Calculated properties

With OFR2, we obtain for CaRuCuSi2 in I-4m2 an average volume per atom of 16.1 A^3/atom.

Calculations on Ni2AgIO6 in No. 146 (+1% biaxial strain in the (0001) plane) with HISS (remark: not the ground state) yield a net spin moment of 0.40 Bohr magnetons per atom.

Calculations on PtPdV2Ge2 in No. 26 with HSE (remark: not the ground state) yield a net spin moment of 0.68 Bohr magnetons per atom.

Calculations on YSc2InN in P4/mmm with SevenNet-0 (machine-learned potential) yield a formation energy per atom of -1.11 eV atom⁻¹.

Calculations on BiSc2S in No. 166 with SCAN yield an average volume per atom of 21.8 A^3/atom.

With LDA, we obtain for Bi4Sb3Se in Pm a calculated band-gap energy of 0.00 eV.

With r²SCAN, we obtain for Hf2NbTe3SSe2 in No. 8 a density of states within about 0.2 eV of the Fermi energy of 0.416 states/eV per atom.

Calculations on Fe5Sn2Si in Cmmm (+1.5% uniaxial strain along [010]) with GGA-PBEsol (remark: not the ground state) yield an average volume per atom of 12.6 A^3/atom.

With rev-vdW-DF2, we obtain for orthorhombic HgO (remark: doubtful) an a of 6.725 Å, a unit-cell parameter b of 5.519 Å, a nearest-neighbor distance averaged over all atoms of 2.073 Å and a closest interatomic contact involving mercury of 2.073 Å. As measured, HgO (Pnma) has a = 6.612, b = 5.52, c = 3.521 Å (on the paper's own axes).

With MACE-MPA-0 (machine-learned potential), we obtain for Bi3O4I in P4/mmm a bulk elastic modulus of 56 GPa.

With MACE-MPA-0 (machine-learned potential), we obtain for NbLaMg2O6 in No. 12 a formation energy per atom of -2.89 eV atom⁻¹.

Calculations on NbTaLa2O8 in No. 3 (+2.25% shear strain between [100] and [010]) with HSE yield a nearest-neighbor distance averaged over all atoms of 1.993 Å, a minimum first-shell distance around Nb of 1.838 Å and a maximum distance from Nb to its first-shell neighbors of 2.267 Å.

Calculations on RhRbCsCl4Br2 in No. 119 with GGA-PBEsol yield a lowest zone-center optical phonon frequency (negative if imaginary) of 40.54 cm-1.

Calculations on Cu3FeF7 in No. 65 with GGA-PBEsol (remark: doubtful: the cells may be in different spin or electronic states, so their differences needn't come from the stated change) yield a density of states within about 0.4 eV of the Fermi energy of 0.666 states/eV per atom, a spin polarization near the Fermi level of -79.63 % and a max. atomic spin moment ms of 3.977 μ_B.

Calculations on Sc3InN4 in No. 44 with LDA yield an average volume per atom of 13.3 A^3/atom.

With r²SCAN, we obtain for LaAlF6 in Fm-3m (+2% uniaxial strain along [110]) an average volume per atom of 17.8 A^3/atom.

Calculations on NiVSi in No. 62 with rSCAN yield a density of states within about 0.4 eV of the Fermi energy of 0.731 states/eV per atom.

Calculations on Zn3CdS4 in No. 121 with Stillinger-Weber (force field) yield a single-crystal elastic constant C44 of 29.76 GPa, a polycrystalline Poisson's ratio ν (Hill average) of 0.332, a speed of sound (longitudinal, polycrystalline) of 5.261 km/s, a speed of sound (shear waves, polycrystal) of 2.638 km/s and a Debye temperature ΘD from the average sound velocity of 319.3 K.

Calculations on ScBN2 in No. 11 with rev-vdW-DF2 yield a density of states within about 0.2 eV of the Fermi energy of 0.370 states/eV per atom.

With MACE-MPA-0 (machine-learned potential), we obtain for AlFeO4 in No. 14 (remark: not the ground state; without LO-TO splitting) an ω_max(Γ) of 556 cm-1.

With HSEsol, we obtain for YCu2Sn2 in P4/nmm an average volume per atom of 19.8 A^3/atom.

Calculations on SnPb3SeSTe2 in No. 6 (Pm order with 40% unlike pairs) with GGA-PBEsol yield a formation energy per atom of -0.41 eV atom⁻¹.

With HSE, we obtain for BeCd4STe4 in No. 160 a calculated Eg^dir of 1.330 eV.

With AM05, we obtain for CuSr2O2ClBr in No. 107 a calculated band-gap energy of 0.00 eV.